DFT results

WTa3N2 (tungsten tantalum nitride) (Imm2, orthorhombic) by PBE → volume 13 Å³/atom
La2RuAlO6 (lanthanum ruthenium aluminum oxide) (P4/mmm, tetragonal) by CHGNet 0.3.0 (machine-learned potential) → volume 12 Å³/atom
Hf3TiO8 (hafnium titanium oxide) (P2/m, monoclinic), external pressure of 6 GPa by r²SCAN → volume 12 Å³/atom
Mg4MnO5 (magnesium manganese oxide) (I4/mmm, tetragonal), (001) in-plane biaxial strain of -2% by PBEsol → volume 9 Å³/atom
tetragonal germania, external pressure of 4 GPa by MACE-MPA-0 (machine-learned potential) → volume 10 Å³/atom; vs observed: GeO2 (P42/mnm) at ambient pressure: volume 9.22 Å³/atom (diffraction)
InGa2N3 (P63mc), -1% biaxial strain in the (0001) plane by PET-MAD-S 1.6 (machine-learned potential) → volume 13 Å³/atom
Ba2TiTaO6 (P4/mmm), +2% biaxial strain in the (100) plane by PBE → volume 14 Å³/atom
HfSnO4 (hafnium tin oxide) (Cmmm, orthorhombic) by PET-MAD-S 1.6 (machine-learned potential) → volume 12 Å³/atom
RhNi2Cu2Al5 intermetallic (Cm, monoclinic) by r²SCAN → volume 14 Å³/atom
NiGe (nickel germanide) (F-43m, cubic) by PBEsol → volume 18 Å³/atom; vs observed: NiGe (Pnma): volume 13.40 Å³/atom (diffraction)
Eu2Ni9Cu3P7 (P-6) by PBE+U → volume 13 Å³/atom
orthorhombic iron tetraboride, (010) in-plane biaxial strain of +3% by PBEsol → volume 7 Å³/atom; vs observed: unstrained FeB4 (Pnnm): volume 7.28 Å³/atom (diffraction)
Sr2TiSnO6 (strontium titanium tin oxide) (P4/mmm, tetragonal), external pressure of 2 GPa by PBE → volume 13 Å³/atom
Mg5ZnO6 (magnesium zinc oxide) (Cmmm, orthorhombic), (001) in-plane biaxial strain of -0.5% by PET-OMat-S (machine-learned potential) → volume 10 Å³/atom
Mo2CuAl (P4/mmm) by PBE → volume 15 Å³/atom
Fe2PtNi intermetallic (P2/m, monoclinic) by PBE → volume 13 Å³/atom